Calculated properties

Task: estimate the GGA-PBEsol result for a (101)-oriented surface of CaLaCo4Ge4 in P4/mmm, #123 (14.8 Å thick film).
Answer: work function φ 4.40 eV

Q: What does HSE give for a neutral H interstitial defect in KMo6S8 in R-3, #148 (30-atom supercell)?
A: The density of states N(E) averaged over approximately EF ± 0.4 eV is 0.444 states/eV per atom.

Task: estimate the PBEsol+DMFT result for a (001)-oriented surface of CaCuO2 in Cmcm, #63 (7.7 Å thick film).
Answer: largest persistent d-electron local moment in the paramagnet 0.000 Bohr magnetons and max. instantaneous d moment 0.864 Bohr magnetons

Task: estimate the GGA-PBEsol result for the (110) surface of CrCoB in Fmmm (7.1 Å film) (remark: doubtful).
Answer: γ_surf 3.35 J/m²

Q: What does HSE give for a (010)-oriented surface of La3Ni2Si3 in Cmcm, #63 (10.9 Å thick film)?
A: The calculated energy band gap is 0.00 eV.

Task: estimate the HSE result for a Sb substitutional on Mg in cubic RbMgCl3 (1 in every 7 substituted).
Answer: total magnetic moment per cell 1 Bohr magnetons

Q: What does r²SCAN give for an Ag substitutional on Bi in Au5CuBi in P4/mmm, #123 (1 in every 4 substituted) (remark: doubtful)?
A: The ΔE_sub is 0.04 eV.

Q: What does WC give for a (110)-oriented surface of Ta2WMo in P4/mmm, #123 (4.5 Å thick film)?
A: The density of states N(E) averaged over approximately EF ± 0.2 eV is 1.301 states/eV per atom.

Q: What does GAM give for HfZr2MoN4 in P3m1, #156?
A: The density of states N(E) averaged over approximately EF ± 0.4 eV is 0.541 states/eV per atom.

Task: estimate the vdW-DF result for a film, in (100) orientation, of HfAgZn (thickness ≈ 8 Å, indices referred to the ordered cell, Pd substituted for the outermost Ag).
Answer: work function φ 3.70 eV

Q: What does r2SCAN+D3(BJ) give for a sheet of Hf3Se2 in I4/mmm (2 layers)?
A: The density of states N(E) averaged over approximately EF ± 0.2 eV is 0.284 states/eV per atom.

Q: What does r²SCAN give for a Hg substitutional on Zn in ScPt6Zn in P4/mmm, #123 (1 in every 4 substituted)?
A: The density of states N(E) averaged over approximately EF ± 0.4 eV is 0.681 states/eV per atom.

Task: estimate the r²SCAN result for Ba2LaRuS5O in I4mm, #107 (remark: not the ground state).
Answer: net magnetization 0.29 μ_B/atom

Task: estimate the GGA-PBEsol result for a Cu substitutional on Hg in CdHgZn2Se4 in Pm, #6 (1 in every 4 substituted) (remark: doubtful).
Answer: total magnetic moment per cell 0.308 Bohr magnetons and largest single-site spin moment (m_max) 0.069 Bohr magnetons

Task: estimate the r²SCAN result for neutral Zn on the Ti site (site 2 of 2) in Ti3Pt2PdZnIn2 in Amm2, #38 (27-atom supercell).
Answer: density of states N(E) averaged over approximately EF ± 0.4 eV 0.668 states/eV per atom

Q: What does GGA-PBEsol give for a P substitutional on O (next to 1 Ge and 2 Zr) in Zr2TiGeO8 in Cmmm, #65 (1 in every 32 substituted)?
A: The total magnetic moment per cell is 1 Bohr magnetons and the largest single-site spin moment (m_max) is 0.381 Bohr magnetons.

Task: estimate the HSE result for a (110)-oriented surface of Ta2NbMo3 in P4/mmm, #123 (4.5 Å thick film).
Answer: density of states N(E) averaged over approximately EF ± 0.2 eV 0.924 states/eV per atom

Q: What does PET-OMAD-S (machine-learned potential) give for Hf3Ti2S4Se6 in Cm, #8 (remark: doubtful: it includes the strain energy of another functional's geometry)?
A: The formation energy per atom is -1.34 eV per atom.

Q: What does SevenNet-0 (machine-learned potential) give for a neutral missing O atom (site 2 of 8) in SrUSe2O8 in P-1, #2 (24 atoms per supercell, pure elements as reference)?
A: The ΔEf is 2.98 eV.

Task: estimate the GGA-PBEsol result for Ba2VO4 in P2_1/c, #14.
Answer: density of states N(E) averaged over approximately EF ± 0.4 eV 0.359 states/eV per atom, spin polarisation in the vicinity of the Fermi level 88.97 % and largest single-site spin moment (m_max) 0.660 Bohr magnetons

Q: What does v2-sregTM give for a two-dimensional (2D) nanosheet of GeS in P6_3mc, #186 (3-layer-thick film) (remark: doubtful)?
A: The valence band maximum below the vacuum level is 6.21 eV.
Experiment gives GeS (orthorhombic layered, Pnma) an ionisation energy of 5.74 eV (XPS).

Q: What does PBEsol+DMFT give for a (001)-oriented surface of RhNi5Cu6 in P2/m, #10 (6.1 Å thick film)?
A: The largest persistent d-electron local moment in the paramagnet is 0.595 Bohr magnetons, the max. instantaneous d moment is 1.138 Bohr magnetons and the QP mass enhancement is 2.858.

Q: What does PBEsol+SOC give for a (100)-oriented surface of HoRu2Si2 in I4/mmm, #139 (4.1 Å thick film)?
A: The γ_surf is 2.32 J/m².

Task: estimate the BEEF-vdW result for ScPd2Cu in I4/mmm, #139.
Answer: density of states N(E) averaged over approximately EF ± 0.2 eV 0.323 states/eV per atom and mean Fermi speed 6.479 10⁵ m/s

Task: estimate the r²SCAN result for a (11-20)-oriented surface of Na4CdAs2 in R-3m, #166 (7.7 Å thick film).
Answer: valence band maximum below the vacuum level 3.69 eV

Task: estimate the r2SCAN+D3(BJ) result for Bi substituting for Se (site 3 of 6) in In5Ga3Te2Se6 in P1 (1 in 12).
Answer: ΔE_sub 2.20 eV

Task: estimate the GGA-PBEsol result for a (100)-oriented surface of SrRuIrGa2 in I-4m2, #119 (8.5 Å thick film).
Answer: calculated energy band gap 0.00 eV

Task: estimate the GGA-PBEsol result for a Nb substitutional on Ti in Cr2TiTa2C5 in R3m, #160 (1 in every 4 substituted) (remark: not the ground state; doubtful: the cells may differ in a second way, such as a distortion that only some of them made, so their differences needn't come from the stated change).
Answer: ΔE_sub 0.39 eV

Q: What does PBEsol+D3(BJ) give for a (010)-oriented surface of Cs2TlAs in P2_1/m, #11 (9.9 Å thick film)?
A: The electron affinity (EA) is 1.80 eV.

Q: What does r²SCAN give for a (010)-oriented surface of TiSiGe in Fdd2, #43 (6.5 Å thick film)?
A: The γ_surf is 1.86 J/m².

Task: estimate the BEEF-vdW result for a Zr substitutional on vanadium in VCo3 in Pm-3m, #221 (1 in every 8 substituted).
Answer: density of states N(E) averaged over approximately EF ± 0.4 eV 1.152 states/eV per atom

Q: What does MS-B86bl give for a Cr substitutional on Mn in G-phase MnAl12 (1 in every 4 substituted) (remark: doubtful: it includes the strain energy of another functional's geometry)?
A: The ΔE_sub is 0.32 eV.